First-principles data

Q: What does DFT-r2SCAN give for LiMgAlH₆ (lithium magnesium aluminum hydride) (space group P321, trigonal)?
A: The bulk elastic modulus is 48 GPa.

Q: What does isotropic Eliashberg theory in r2SCAN give for ThBiSb (thorium bismuth antimonide) (space group I4/mmm, tetragonal)?
A: The r2SCAN superconducting transition temperature from isotropic Eliashberg theory is 0.0 K.

Experimentally, AgPO3 (P21/c) has a volume of 13.11 Å³/atom (diffraction).
Q: What does DFT-r2SCAN give for AgPO₃ (space group P2₁/c, monoclinic)?
A: The volume per atom is 15.0 Å^3/atom.

Q: What does DFT-r2SCAN give for ordered Zr₀.₅Ti₀.₅Nb₂ (space group P3̄m1, trigonal)?
A: The formation energy is 0.04 eV per atom.

Q: What does DFT-r2SCAN give for CoPS (space group Pmn2₁, orthorhombic) (temperature: 300)?
A: The four-phonon (4ph) share of scattering among the phonons responsible for heat transport at 300 K from the Peierls–Boltzmann equation in r2SCAN is 4 % and the phonon mean free path at 50% cumulative lattice thermal conductivity at 300 K (BTE, r2SCAN) is 79.5 nm.

Task: estimate the DFT-r2SCAN result for K3HS (space group R-3c).
Answer: magnetization M 0.00 μB/atom

Task: estimate the isotropic Eliashberg theory in r2SCAN result for Zr₂TcH₂ (zirconium technetium hydride) (space group I4/mmm, tetragonal).
Answer: superconducting transition temperature from isotropic Eliashberg theory 0.4 K

Task: estimate the phonons alone in PBEsol, with the spins held in order, at 300 K result for L12 Fe₃Ge.
Answer: electronic mean free path ℓ (300 K, phonon scattering only) 12.9 nm and ρ_ph(300 K) 23.71 micro-ohm cm

When La2O3 (P-3m1) is measured, the electronic permittivity is 4 (from refractive index squared).
Q: What does DFT-r2SCAN give for hexagonal La₂O₃ (space group P3̄m1, trigonal)?
A: The ε_elec from r2SCAN is 4.45.

Task: estimate the G0W0 with spin-orbit coupling result for Na₄HgP₂ (sodium mercury phosphide) (space group R3̄m, rhombohedral).
Answer: calculated electronic band gap 2.06 eV

Task: estimate the DFT-r2SCAN result for GeAs₂Te₄ (space group I4/mmm, tetragonal).
Answer: magnetization M 0.00 μB/atom

Q: What does DFT-PBEsol give for YB₂C₂ (space group P4/mbm, tetragonal)?
A: The average linear CTE at 300 K from full quasi-harmonic PBEsol calculations is 6.3 ppm/°C and the PBEsol thermal expansion mode cancellation ratio −α_neg/α_pos at 300 K is 0.0 %.

Task: estimate the DFT-r2SCAN result for intermetallic HoAgHgZn (space group F4̄3m, cubic).
Answer: volumetric mass density 11.20 g/cm^3 and total DOS at the Fermi energy 0.343 per eV per atom

Task: estimate the DFT-r2SCAN result for OsP (osmium phosphide) (space group Pnma, orthorhombic).
Answer: calculated electronic band gap 0.00 eV

Q: What does DFT-HSE06 give for ilmenite-type ZnGeO3 (space group R-3)?
A: The calculated minimum vertical gap between the valence and conduction bands is 4.64 eV, the volumetric mass density is 6.25 g/cm^3 and the energy above the convex hull of competing phases is 37 meV per atom.

Q: What does DFT-r2SCAN give for LaRhN (lanthanum rhodium nitride) (space group P4₂/mmc, tetragonal)?
A: The volume per atom is 18.0 Å^3/atom.